Simulation summary

Formula; Symmetry; Case; Functional; Remark; Volume [Å³/atom]; observed
Ta3HfC4; P4/mmm; -; PET-OMat-S (machine-learned potential); -; 11.5; -
tetragonal AlGaP2; P-4m2; +2.4% isotropic strain within the (110) plane; DFT (r2SCAN); -; 20.9; -
3C-carborundum; F-43m; +1.5% strain applied along the [111] axis; GFN1-xTB (tight binding); -; 11.4; unstrained SiC (F-43m): volume 10.35 Å³/atom (diffraction)
tetragonal Al3NAs2; I-4m2; -; DFT-LDA; -; 17.2; -
cubic Ga3Li; Pm-3m; -; PET-OMAD-S (machine-learned potential); -; 15.9; -
CuAu-I AlGaAs2; -; +1.2% isotropic strain within the (110) plane; RPBE; -; 24.9; -
hexagonal LiTi2; P63/mmc; -; DFT (r2SCAN); doubtful: it relaxed to a cell whose proportions differ from the given one's by over 8%; 16.9; -
ZrWN; P4/nmm; -; DFT (r2SCAN); -; 14.5; -
trigonal CdBeSSe; P3m1; -0.75% isotropic strain within the (0001) plane; DFT (PBEsol); -; 20.3; -
cubic boron monoarsenide; F-43m; -; GFN1-xTB (tight binding); -; 13.1; volume 13.63 Å³/atom (diffraction)
Heusler AlPd2Hf; Fm-3m; -; PET-OMAD-S (machine-learned potential); -; 16.0; -
rhombohedral Pb2STe; R-3m; -; PET-MAD-S 1.6 (machine-learned potential); -; 30.8; -
rhombohedral Al2SeS; R3m; -; PET-OMAD-S+D3(BJ) (machine-learned potential); -; 21.8; -
orthorhombic Al6WTa; Cmmm; -; PW91; -; 15.6; -
tetragonal GaInN2; P-4m2; +1.2% strain applied along the [001] axis; GFN1-xTB (tight binding); -; 14.9; -
AlB2-type ZrB2; P6/mmm; -2.4% biaxial strain in the (11-20) plane; DFT (r2SCAN); -; 9.9; unstrained ZrB2 (P6/mmm): volume 10.18 Å³/atom (diffraction)
CaAl2Si2-type Mg2BaAs2; -; -; DFT-LDA; -; 25.8; -
AlB2N2P; I-4m2; -; DFT (PBEsol); -; 9.3; -
trigonal HfZr2CN2; P-3m1; -; SevenNet-0 (machine-learned potential); -; 12.4; -
L12 HfAl3; Pm-3m; -; MACE-MPA-0 (machine-learned potential); -; 16.9; -
orthorhombic Cu2TaTi; Pmmm; -; DFT (PBEsol); -; 14.1; -
cubic disilver oxide; Pn-3m; under 6 GPa; DFT (r2SCAN); -; 16.8; Ag2O (Pn-3m) at ambient pressure: volume 17.50 Å³/atom (diffraction)
tetragonal ZnPb2Se2Te; I4/mmm; -; DFT-LDA; -; 25.5; -
cubic potassium metatantalate (KTaO3); Pm-3m; under 15 GPa; DFT (PBEsol); -; 11.9; KTaO3 (Pm-3m) at ambient pressure: volume 12.69 Å³/atom (298 K, diffraction)